At the LDA level, CoZn₄O₅ in Immm shows a largest spin moment on one atom of 2.494 μB.
In experiments on BiAlO3 (R3c), a = 5.375, c = 13.391 Å (powder) and the density is 8.201 g/cm³ (perovskite, from unit-cell volume). According to PBEsol, rhombohedral BiAlO3 in R3c has a lattice constant a of 5.363 Å, a lattice constant c of 13.26 Å, a density of 8.565 g/cm³, a mean distance to the nearest neighbour of 1.972 Å and a mean distance from Al to its 6 nearest neighbours of 1.923 Å.
According to PBEsol, Ti₃Co₂PtGeSi₂ in Amm2 has a density of 7.994 g/cm³, a mean distance to the nearest neighbour of 2.397 Å, a lattice constant a of 3.771 Å, a lattice constant b of 10.38 Å, a lattice constant c of 6.215 Å and a mean distance from Co to its 12 nearest neighbours of 2.661 Å.
At the PBE level, NaCl-type LaSe(001) surface (18.3 Å thick film) shows a mean distance to the nearest neighbour of 2.991 Å, a distance between the film's outermost nuclei of 15.57 Å and a shortest distance between two atoms of 2.896 Å.
According to LDA, a neutral P vacancy (V_P) in a sheet of FePS₃ (30-atom supercell) has a net spin moment of the cell of 3.002 μB and a largest spin moment on one atom of 0.489 μB.
At the WC level, SrH₂(111) surface in Fm3̄m (10.2 Å thick film) (remark: doubtful: it includes the strain energy of another functional's geometry) shows a surface energy of 0.35 J/m2.
At the r2SCAN+rVV10 level, PtNiCuAl₃ in R3m shows a density of states within about 0.4 eV of the Fermi level of 0.474 states/eV per atom.
According to PBE, RhCo(101̄1) surface in R3̄m (6.7 Å thick film) (remark: doubtful: it includes the strain energy of another functional's geometry) has a surface energy of 2.37 J/m2.
According to PBE+D3, a substitutional Bi impurity (Bi_Te) in Te-I (1 out of 27) (remark: doubtful) has a substitution energy of -0.28 eV.
According to r2SCAN+rVV10, InGaS₂ in R3m has an electron effective mass of 0.18 m_e.
At the MACE-MPA-0+D3(BJ) (machine-learned potential) level, WMoSe₄ in P6̄m2 shows a bulk modulus of 61 GPa.
According to EAM (force field), TiMoAl₄ in P2/m (remark: doubtful: it relaxed to a cell whose proportions differ from the given one's by over 8%) has a volume of 17.2 Å³/atom.